First-principles data

formula & symmetry & system & functional & remark & result & experimental value \\
\hline
TiSnSe4 & Pmc21 & - & rVV10 & - & density of states within about 0.4 eV of the Fermi level 0.395 states/eV per atom; energy relative to the P3m1 order with 0% unlike pairs 12.64 meV/atom & - \\
zinc-blende InAs & F$\bar{4}$3m & +2.25% biaxial strain in the (110) plane, other dimensions held & PBEsol+D3(BJ)-ATM & without LO-TO splitting & top optical phonon 205 cm⁻¹ & unstrained InAs (F-43m): highest zone-centre phonon 217 cm⁻¹ (at room temperature, by Raman scattering) \\